Simulation summary

When Cs2AgInCl6 double perovskite is calculated with PET-OMAD-S (machine-learned potential) (remark: without LO-TO splitting), the ω_max(Γ) is 272 cm-1. Measurements on it find a highest zone-centre phonon of 298 cm⁻¹ (powder, Raman spectroscopy).
We ran PET-OMat-S (machine-learned potential) on LuAlSi (Cmcm, orthorhombic) and found that its cell volume per atom is 18.7 Å^3/atom.
When V2MoO8 (Cmm2) is calculated with MACE-MPA-0 (machine-learned potential), the cell volume per atom is 14.1 Å^3/atom. When it is measured, the volume is 13.18 Å³/atom (diffraction).
When IrCu2 (P-3m1, trigonal) is calculated with PET-MAD-S 1.6 (machine-learned potential), the lowest zone-center optical phonon frequency (negative if imaginary) is 86.04 cm-1.